Computed values

With DFT-PBEsol, we obtain for ZrTiSi2 (space group P21/m) a minimum first-shell coordination distance d_min of Si of 2.413 Å and a longest center-to-vertex distance in the Si coordination polyhedron of 2.839 Å. With DFT-r2SCAN, we obtain for YSc4GaN6 (space group Cmmm) (+1.6% biaxial strain in the (010) plane, other dimensions held) (remark: doubtful) a strain energy Es of 8.403 meV atom⁻¹. With SevenNet-0 (machine-learned potential), we obtain for Pt2NiCu9 (space group P4/mmm, tetragonal) ((110) in-plane biaxial strain of -2%) a cell volume per atom of 12.2 Å3/atom. With DFT-r2SCAN, we obtain for diamond-cubic germanium (space group Fd-3m, cubic) an incompressibility of 71 GPa. In experiments on it, the bulk modulus is 75.2 GPa (diamond, 300 K). Calculations on TaSbO5 (space group I4mm, tetragonal) (at 5 gigapascals) with DFT-PBEsol yield a cell volume per atom of 17.7 Å3/atom. With PET-OMAD-S (machine-learned potential), we obtain for Pt2CuAl (space group P4/mmm, tetragonal) (+1.5% uniaxial deformation along [110]) a strain energy Es of 2.026 meV atom⁻¹ and an applied uniaxial stress (σ > 0 for tension) of 3.033 GPa. Calculations on AuAlTeSe (space group Pmm2) (at 4 GPa) with PBE0 yield a calculated minimum vertical band gap of 0.362 eV. With PBE+D4, we obtain for Sb4Ga4P5As3 (space group Cm, monoclinic) (remark: doubtful: it includes the strain energy of another functional's geometry) a formation energy per atom of 0.06 eV/atom. With PET-OMat-S (machine-learned potential), we obtain for PdNi3In2 (space group P-6m2, hexagonal) ((0001) in-plane biaxial strain of -0.5%) a strain energy Es of 0.659 meV atom⁻¹ and a mean biaxial stress (tension positive) of -1.276 GPa. Calculations on ZrTiSiGe (space group Pmmm) with BLYP yield an electronic DOS in a window of about ±0.2 eV centered on the Fermi energy of 0.515 states/eV per atom. Calculations on ScZnGaO4 (space group R3m) with DFT-PBE yield a cell volume per atom of 11.7 Å3/atom. With DFT-PBEsol, we obtain for L10 AgAu (space group P4/mmm, tetragonal) (-1% uniaxial deformation along [100]) an electronic DOS in a window of about ±0.2 eV centered on the Fermi energy of 0.274 states/eV per atom, an average Fermi velocity of 12.53 10⁵ m/s, a strain energy Es of 0.202 meV atom⁻¹ and an applied uniaxial stress (σ > 0 for tension) of -0.722 GPa. Calculations on double perovskite barium nickel tungstate with DFT-PBE yield a maximum spin magnetic moment on a single atom of 1.603 μB. Experimentally, Ba2NiWO6 (Fm-3m) has an ordered moment of 2.3 μB (perovskite, for Ni, neutron diffraction). Calculations on MgTe (magnesium telluride) (space group P63/mmc, hexagonal) (at 4 gigapascals) with PET-OMAD-S (machine-learned potential) yield a cell volume per atom of 28.6 Å3/atom. In experiments on MgTe (P63mc) at ambient pressure, the volume is 33.00 Å³/atom (diffraction). With DFT-r2SCAN, we obtain for B-ditantalum pentoxide (space group C2/c, monoclinic) (at 4 gigapascals) (remark: doubtful) a directional harmonic mean hole mass ⟨1/mh*⟩⁻¹ of 4.745 mₑ. With LAK, we obtain for zinc-blende SiGe a calculated bandgap energy of 1.18 eV. In the lab, Si0.5Ge0.5 (alloy, amorphous) shows an optical gap of 1.45 eV (film, hydrogenated a-Si,Ge:H, about 50 at.% Ge, glow discharge, Tauc plot). With DFT-PBE, we obtain for HfSnO4 (space group P21/c) (remark: doubtful: it includes the strain energy of another functional's geometry) a formation energy per atom of -2.47 eV/atom. With MACE-MPA-0+D3(BJ) (machine-learned potential), we obtain for t-hafnium(IV) oxide a cell volume per atom of 11.0 Å3/atom. When HfO2 (P21/c) is measured, the volume is 11.53 Å³/atom (diffraction). Calculations on NbNi (space group R-3m, rhombohedral) with DFT (LDA) yield a cell volume per atom of 13.7 Å3/atom. With PBE+U, we obtain for TlMn4Ni3O12 (space group Im-3) a unit-cell edge length a of 7.415 Å. Calculations on CuSe (cupric selenide) (space group P63/mmc, hexagonal) (initialized in the NiAs-type phase) with MACE-MPA-0 (machine-learned potential) (remark: doubtful: it includes the strain energy of another functional's geometry) yield a formation energy per atom of -0.05 eV/atom. In experiments on CuSe (α, P63/mmc), the formation enthalpy is -39.5 kJ/mol, or -0.205 eV/atom (298.15 K, direct synthesis calorimetry). Calculations on Hf3Al3C5 (space group P63/mmc, hexagonal) with PET-OMAD-S (machine-learned potential) yield a cell volume per atom of 11.7 Å3/atom. With MACE-MPA-0 (machine-learned potential), we obtain for CoNi2Pd (space group Cmmm, orthorhombic) a cell volume per atom of 12.2 Å3/atom. Calculations on marcasite ferrous disulfide (space group Pnnm, orthorhombic) with PET-MAD-S 1.6 (machine-learned potential) yield a cell volume per atom of 13.5 Å3/atom. In the lab, it shows a volume of 13.61 Å³/atom (diffraction).